crystal & space group & system & method & remark & result & experiment \\
\hline
potassium cadmium trichloride & Pnma & - & HSE06 & - & calculated bandgap energy 5.05 eV & - \\
nickel orthotellurate & R3 & - & r2SCAN+U & - & largest site-resolved magnetic moment 1.70 Bohr magnetons; magnetic polarization J 0.00 T; magnetic energy difference ΔE = E$_{other}$ − E$_{FM}$ (lowest-energy other order) -11 meV per magnetic atom & ordered moment 2.03 μB (for Ni, neutron powder diffraction) \\
Sc$_{5}$TlGa$_{2}$ & I4/mcm & - & r²SCAN & - & bulk elastic modulus 74 GPa & - \\
sulvanite-type copper tantalum sulfide & - & - & HSEsol & - & ΔH$_{f}$ -0.75 eV per atom & - \\
TaV$_{2}$W$_{2}$Si$_{10}$ (114) surface & I4/mmm & - & r²SCAN & - & workfunction 4.11 eV & - \\
monoclinic Ag2 Hg1 S1 Sn1 Te3 & Cm & - & r2SCAN+rVV10 & - & density ρ 6.44 g cm⁻³; energy above the convex hull of competing phases 46 meV atom⁻¹; energy of cohesion 2.81 eV per atom & - \\
Ti$_{6}$Rh$_{7}$Ga$_{16}$ (111) surface & Fm$\bar{3}$m & - & r²SCAN & - & surface energy γ 1.51 J/m^2 & - \\
Fe$_{2}$Ni$_{5}$Ga & P4/mmm & - & r²SCAN & - & density ρ 8.83 g cm⁻³; energy above the convex hull of competing phases 23 meV atom⁻¹; energy of cohesion 4.60 eV per atom; DOS at the Fermi level 0.59 per eV per atom & - \\
TiNbC & P3m1 & - & r²SCAN & - & largest site-resolved magnetic moment 0.19 Bohr magnetons; magnetic polarization J 0.20 T; magnitude of the spin polarisation of the Fermi-level density of states 44 %; magnetic energy difference ΔE = E$_{other}$ − E$_{FM}$ (lowest-energy other order) 9 meV per magnetic atom & - \\
Ga2AlAsTe3 & P1 & - & r²SCAN & - & net spin moment 0.00 μ_B/atom & - \\
MgSnF$_{4}$ & C2 & - & r2SCAN+rVV10 & - & ΔH$_{f}$ -3.11 eV per atom & - \\
Ba$_{3}$Mn$_{2}$IrO$_{9}$ (01$\bar{1}$2) surface & R$\bar{3}$m & - & r²SCAN & - & surface energy γ 1.00 J/m^2 & - \\
PdAu & R$\bar{3}$m & - & r2SCAN+rVV10 & - & shear modulus of elasticity 48 GPa; Young's modulus E 131 GPa & - \\
Mg$_{2}$In$_{6}$Sn & P$\bar{1}$ & - & r2SCAN+rVV10 & - & calculated bandgap energy 0.00 eV & - \\
PrMn2Ge2 & I4/mmm & (001) surface & r²SCAN & - & surface energy γ 1.43 J/m^2 & - \\
strontium zirconate (001) surface & Cmcm & - & r2SCAN+rVV10 & from the mean of two faces 1.5 eV apart; about 1.3 eV more on a face of like energy; the crystal distorts in a learned potential & semi-local DFT electron affinity (EA) 1.02 eV; semi-local DFT ionization potential (IP) 5.12 eV & - \\
Fe$_{3}$Al$_{2}$Si$_{4}$ (023) surface & Cmcm & spin-restricted & r²SCAN & - & workfunction 4.48 eV & - \\
Rh$_{4}$SnSb$_{3}$ & Pm & - & r2SCAN+rVV10 & - & net spin moment 0.00 μ_B/atom & - \\
BiSbS$_{3}$ (100) surface & Pnma & - & HSE06, as a correction to r2SCAN+rVV10 & - & IP (HSE06, most stable facet) 5.81 eV; HSE06 electron affinity 4.20 eV & - \\
CuBe2GaS4 & I-42m & - & r2SCAN+rVV10 & - & bulk elastic modulus 95 GPa & - \\
Fe3Co3Si2 & R3m & - & r²SCAN & 64% if the elements aren't told apart & area fraction of the dominant facet family in the Wulff shape 32 % & - \\
Pb$_{8}$Zr$_{7}$NbO$_{24}$ & Pm$\bar{3}$m & - & r2SCANh & - & calculated bandgap energy 0.00 eV & - \\
Ag$_{2}$Ta$_{4}$O$_{11}$ & R$\bar{3}$c & - & r²SCAN & - & static k value 75.2 & - \\
IrO2 & Pa-3 & - & r2SCAN+rVV10 & - & largest site-resolved magnetic moment 0.25 Bohr magnetons; magnetic polarization J 0.23 T; magnitude of the spin polarisation of the Fermi-level density of states 16 %; magnetic energy difference ΔE = E$_{other}$ − E$_{FM}$ (lowest-energy other order) 12 meV per magnetic atom & - \\